First-principles data

Task: estimate the r²SCAN+SOC result for LaRu₂Cu₂C (space group #123).
Answer: V/N 15.2 Å³ per atom

Task: estimate the TM result for chalcopyrite AgInS2 (space group I-42d).
Answer: V/N 24.3 Å³ per atom
Experiment gives AgInS2 (I-42d) a volume of 24.16 Å³/atom (diffraction).

Q: What does PET-OMAD-S (machine-learned potential) give for magnesium silver antimonide (MgAgSb) (space group #216)?
A: The V/N is 22.6 Å³ per atom.
As measured, MgAgSb (I-4c2) has a volume of 22.27 Å³/atom (diffraction).

Task: estimate the PBEsol result for ScTiRu (space group #189).
Answer: V/N 17.3 Å³ per atom

Q: What does PET-OMAD-S (machine-learned potential) give for VPt (space group #129)?
A: The V/N is 14.1 Å³ per atom.
Experimentally, VPt (P4/mmm) has a volume of 14.08 Å³/atom (diffraction).

Task: estimate the HSE06 result for ScAu₄ (space group #87).
Answer: V/N 17.7 Å³ per atom

Q: What does HISS give for Fr2BaSrF6 (space group Fm-3m) (+2% biaxial strain in the (111) plane)?
A: The V/N is 24.4 Å³ per atom.

Task: estimate the PBEsol result for Ti2SiGeTe2 (space group P-4m2).
Answer: V/N 18.7 Å³ per atom

Q: What does SCAN give for Hf₂Ru (space group #139)?
A: The V/N is 17.9 Å³ per atom.

Task: estimate the r2SCAN result for Ga₃AlPBi₃ (space group #38).
Answer: V/N 28.9 Å³ per atom

Q: What does r²SCAN+SOC give for La₂SH₄ (space group #166)?
A: The V/N is 14.7 Å³ per atom.

Task: estimate the r²SCAN+SOC result for Nb₃Al₃Si₂C₄ (space group #164).
Answer: V/N 12.4 Å³ per atom